Computed values

Within DFT-PBEsol, CuPd2Mg (P4/mmm) is found to have a near-Fermi-level density of states (DOS, window half-width ≈ 0.4 eV) of 0.265 states/eV per atom.
A neutral Te monovacancy (V_Te) (site 1 of 3) in a sheet of PdPtTe3Se (periodic cell with 24 atoms) was studied in vdW-DF-C09, where its near-Fermi-level density of states (DOS, window half-width ≈ 0.4 eV) equals 0.498 states/eV per atom.
Within vdW-DF, AlFe (Pm-3m) is found to have a near-Fermi-level density of states (DOS, window half-width ≈ 0.4 eV) of 1.201 states/eV per atom, a DOS spin polarization near EF of -65.78 % and a highest spin moment of any atom of 0.736 μB. In the lab, it shows an ordered moment of 0 μB (for Fe).
Within DFT-PBEsol, CoCr7Mo2Sc2 (Cmm2) (two dopants in close proximity) is found to have a near-Fermi-level density of states (DOS, window half-width ≈ 0.4 eV) of 1.037 states/eV per atom and a defect–defect interaction energy (negative if attractive) of -0.135 eV.
Within DFT-r2SCAN, Ni3Co5 (I-4m2) is found to have a near-Fermi-level density of states (DOS, window half-width ≈ 0.4 eV) of 0.844 states/eV per atom, a DOS spin polarization near EF of -69.45 % and a highest spin moment of any atom of 1.990 μB.
Within r2SCAN+SOC, a neutral Pd monovacancy (V_Pd) in InPdPtZr (F-43m) (periodic cell with 32 atoms) is found to have a near-Fermi-level density of states (DOS, window half-width ≈ 0.4 eV) of 0.562 states/eV per atom.
A neutral O interstitial in SrRu2GeP (I4mm) (25-atom cell) was studied in DFT-r2SCAN, where its near-Fermi-level density of states (DOS, window half-width ≈ 0.4 eV) equals 0.355 states/eV per atom.
Within OFR2, Hf3Ti5Si8 (Pm) is found to have a near-Fermi-level density of states (DOS, window half-width ≈ 0.4 eV) of 0.368 states/eV per atom.
Ti incorporated on the Si sublattice (Ti_Si) in Co3Si (P63/mmc) (1 of 6 replaced) was studied in optB88-vdW, where its near-Fermi-level density of states (DOS, window half-width ≈ 0.4 eV) equals 1.294 states/eV per atom.
Cl substituting for S in TiCu3S4 (P-43m) (1 in 16) was studied in DFT-PBEsol, where its near-Fermi-level density of states (DOS, window half-width ≈ 0.4 eV) equals 0.621 states/eV per atom.
Within PBEsol+SOC, Hf2VC3 (P-3m1) is found to have a near-Fermi-level density of states (DOS, window half-width ≈ 0.4 eV) of 0.351 states/eV per atom.
Ta incorporated on the Nb sublattice (Ta_Nb) in NbScAs (P4/nmm) (1 of 8 replaced) was studied in DFT-r2SCAN, where its near-Fermi-level density of states (DOS, window half-width ≈ 0.4 eV) equals 0.591 states/eV per atom.